Calculated properties

Formula, Space group, Case, experimental value, Theory, Remark, Result
NbFe2Co8, C2/m, -, -, PET-OMat-S (machine-learned potential), -, lowest optical phonon at the zone centre (negative if imaginary) 120.9 cm⁻¹
ZrSiC2, Pmc21, -, -, r2SCAN meta-GGA, -, formation energy -0.26 eV per atom
L21 MnCo2Si, -, -1% isotropic strain within the (111) plane, "unstrained MnCo2Si (L2_1 full Heusler, Fm-3m): saturation moment per atom 1.268 μB (4 K, neutron diffraction)", DFT-LDA, doubtful: the smearing may have much effect on the result, magnetic moment 1.25 μB per atom
SrMg3Ge8O20, Pm, -, -, r2SCAN meta-GGA, -, median energy of the optical transitions 11.08 eV
CsCrTe2, R3m, at 1.5 GPa, -, DFT-LDA, -, largest spin moment on one atom 2.768 μB; magnetocrystalline anisotropy (positive for an easy axis) 0.065 meV/atom; magnetocrystalline anisotropy per volume (positive for an easy axis) 0.362 MJ/m³; orbital moment of the most magnetic element 0.051 μB
MgBe2Zn2S5, R3m, -2% isotropic strain within the (10-10) plane, -, GAM, -, "hole mass (harmonic mean over directions) 0.648 m_e; energy relative to the unstrained cell 6.967 meV/atom; mean in-plane stress, positive in tension -2.925 GPa"
CI2Se4, Pna21, at 2 GPa, -, DFT-LDA, -, hole mass (harmonic mean over directions) 1.684 m_e
1T-NbSe2, P-3m1, uniaxially strained by -1.2% along [1-100], "unstrained NbSe2 (P63/mmc): band gap 0 eV (a metal, no gap)", r²SCAN+D3(BJ), -, calculated band gap 0.00 eV
Na2InGaSe4, Amm2, -, -, MACE-MPA-0 (machine-learned potential), -, shear modulus (Hill average) 6.16 GPa; Young's modulus (Hill average) 17.36 GPa; Poisson's ratio (Hill average) 0.409; longitudinal speed of sound in a polycrystal 3.226 km/s; transverse speed of sound in a polycrystal 1.265 km/s; elastic Debye temperature 138.2 K
HgSnSeTe, R3m, -, -, HSE06 hybrid DFT, doubtful: it includes the strain energy of another functional's geometry, energy relative to the Amm2 structure -68.59 meV/atom
UGa, P-6m2, -, -, r2SCAN meta-GGA, doubtful, formation energy -0.16 eV per atom
chalcopyrite ZnGeAs2, -, +1% isotropic strain within the (100) plane, "unstrained ZnGeAs2 (chalcopyrite, I-42d): a = 5.67, c = 11.14 Å, density 5.32 g/cm³", HSE06 hybrid DFT, -, lattice constant c 11.32 Å; density 5.204 g/cm³; mean distance to the nearest neighbour 2.454 Å; shortest distance from As to its first shell of neighbours 2.447 Å; longest distance from As to its first shell of neighbours 2.476 Å; strain normal to the (100) plane -0.899 %